Simulation summary

1. tetragonal Cu₅Li₉Si₅ (I4̄, tetragonal): r2SCAN optical transmission window width above the lowest-energy plasmon 0.38 eV, width of the energy window where the principal components of Re ε differ in sign 0.00 eV, chroma 77, CIELAB L* 92, red–green coordinate a* -14, CIE b* 76
2. matlockite (lead chlorofluoride): r2SCAN+rVV10 cell volume per atom 20.0 Å³/atom; vs lab value: volume 20.32 Å³/atom (diffraction)